Simulation summary

Q: What does GLLB-SC give for delafossite CuTaN2 ((10-10)-plane biaxial strain: -1.6%)?
A: The directionally averaged hole effective mass (harmonic mean) is 0.418 mₑ.

Task: estimate the BLYP result for WC-type VN.
Answer: average v_F 2.482 10⁵ m/s

Q: What does SevenNet-l3i5 (machine-learned potential) give for Zn7S6Se (R3m)?
A: The elastic constant C44 is 24.67 GPa, the polycrystalline Poisson's ratio ν (Hill average) is 0.317, the polycrystalline P-wave velocity is 5.046 km/s, the polycrystalline transverse sound velocity is 2.611 km/s and the θ_D^el is 316.8 K.

Q: What does DFT (PBEsol) give for Pb3Si5 (Pmm2)?
A: The density ρ is 5.955 g cm⁻³, the average distance from each atom to its closest neighbor is 2.484 Å, the a-axis length is 3.982 Å, the lattice parameter b is 4.240 Å, the cell length c is 12.58 Å and the ⟨d_NN⟩ (Pb site, 4-fold coordination) is 2.775 Å.

Q: What does PET-OMat-S (machine-learned potential) give for IrRuCo2 (P4/mmm)?
A: The elastic constant C44 is 195.2 GPa, the polycrystalline Poisson's ratio ν (Hill average) is 0.238, the polycrystalline P-wave velocity is 5.477 km/s, the polycrystalline transverse sound velocity is 3.212 km/s and the θ_D^el is 458.1 K.

Task: estimate the DFT (PBEsol) result for Zr3Ag3Hg2 (Pmm2) (at 4 GPa).
Answer: N(E) within ~0.2 eV of E_F 0.611 states/eV per atom

Task: estimate the DFT (PBE) result for VFe5Co4 (P4/mmm) (remark: doubtful).
Answer: magnetization M 1.4 μ_B/atom

Task: estimate the PBEsol+U result for KLaTi2O6 (Amm2) (strained +1.12% in shear between [100] and [001]).
Answer: electron effective mass 1.03 mₑ

Q: What does MACE-MPA-0 (machine-learned potential) give for Mn2SeTe (P-6m2) (remark: without LO-TO splitting)?
A: The highest phonon wavenumber at q = 0 (without LO–TO splitting) is 163 cm-1.

Task: estimate the SCAN result for KFe2P2 (I4/mmm) (remark: doubtful: it includes the strain energy of another functional's geometry).
Answer: enthalpy of formation -0.4 eV/atom

Task: estimate the DFT (PBE) result for a sheet of CuO (in the SnO lattice).
Answer: E_vac − E_F 5.7 eV

Q: What does optB88-vdW give for ZrSiC2 (P6_3mc) (uniaxial strain ∥ [0001]: -2.25%, transverse dimensions constant)?
A: The electron effective mass is 0.50 mₑ.

Task: estimate the DFT (PBE) result for Hg2Zn5S6Se (R3m).
Answer: average volume per atom 22 Å^3/atom

Task: estimate the DFT (PBEsol) result for Mo2Ti2Si3Ge (Pm) ((001)-plane biaxial strain: +1%).
Answer: longest center-to-vertex distance in the Ge coordination polyhedron 3.092 Å and strain perpendicular to the (001) plane -1.015 %

Q: What does DFT (PBE) give for TiHfC2 (R3m) (remark: doubtful)?
A: The directionally averaged hole effective mass (harmonic mean) is 0.841 mₑ.

Q: What does r2SCAN meta-GGA give for AuAg3In (R3m) (remark: doubtful)?
A: The N(E) within ~0.2 eV of E_F is 0.318 states/eV per atom.

Task: estimate the DFT-LDA result for Zr2SeTe3 (P3m1) (remark: doubtful).
Answer: N(E) within ~0.2 eV of E_F 0.338 states/eV per atom

Q: What does r2SCAN meta-GGA give for Zr2N2O (I4/mmm) (remark: doubtful)?
A: The directionally averaged hole effective mass (harmonic mean) is 0.754 mₑ.

Experimentally, NaCrGe2O6 (C2/c) has a = 9.907, b = 8.833, c = 5.454 Å (10 K, neutron powder diffraction, on the paper's own axes).
Q: What does PBE+U give for clinopyroxene NaCrGe2O6?
A: The a-axis length is 10.12 Å, the lattice parameter b is 8.970 Å, the cell length c is 5.561 Å and the lattice parameter β (conventional cell) is 107.7 deg.

Q: What does DFT (PBE) give for WSnS3Se (P3m1) (remark: doubtful: it includes the strain energy of another functional's geometry)?
A: The enthalpy of formation is -0.3 eV/atom.

Task: estimate the DFT (PBE) result for a sheet of SnSc2Te4.
Answer: computed smallest direct gap 1.009 eV

Task: estimate the DFT (PBEsol) result for VW (R-3m).
Answer: average volume per atom 14 Å^3/atom

Task: estimate the rev-vdW-DF2 result for PbSiCSn (P3m1).
Answer: enthalpy of formation 0.6 eV/atom

Q: What does DFT (PBEsol) give for WTi3C4 (R-3m) ((0001)-plane biaxial strain: -2%)?
A: The average volume per atom is 10 Å^3/atom.

Task: estimate the r2SCAN meta-GGA result for Cs4BiNbCl12 (R-3m) (remark: doubtful).
Answer: electron effective mass 4.82 mₑ

Q: What does DFT (PBE) give for Ru3Rh (P-6m2) ((0001)-plane biaxial strain: -0.5%)?
A: The a-axis length is 2.709 Å, the cell length c is 8.655 Å, the density ρ is 12.26 g cm⁻³, the average distance from each atom to its closest neighbor is 2.651 Å, the shortest Rh–X distance (X in the first shell) is 2.708 Å and the longest center-to-vertex distance in the Rh coordination polyhedron is 2.709 Å.

Q: What does PET-OMat-S (machine-learned potential) give for Co3RuSi8 (Pmmm) (remark: without LO-TO splitting)?
A: The highest phonon wavenumber at q = 0 (without LO–TO splitting) is 360 cm-1.

Task: estimate the DFT (PBEsol) result for Al2AsSb (P4/mmm) (at 2 GPa).
Answer: computed band gap 0.0 eV

Q: What does r2SCAN meta-GGA give for Sr2TiRuO6 (P4/mmm) ((100)-plane biaxial strain: +1.2%)?
A: The average volume per atom is 12 Å^3/atom.

Task: estimate the DFT-LDA result for NbW2MoS8 (Pmm2) (+3% biaxial strain in the (010) plane).
Answer: average volume per atom 18 Å^3/atom

Measurements on MgI2 (P-3m1) find a volume of 34.18 Å³/atom (150 K, diffraction).
Task: estimate the r2SCAN+D4 result for MgI2 (R-3m).
Answer: average volume per atom 35 Å^3/atom

Task: estimate the PET-OMat-S (machine-learned potential) result for HfNbAs4 (Cm) (remark: without LO-TO splitting).
Answer: highest phonon wavenumber at q = 0 (without LO–TO splitting) 243 cm-1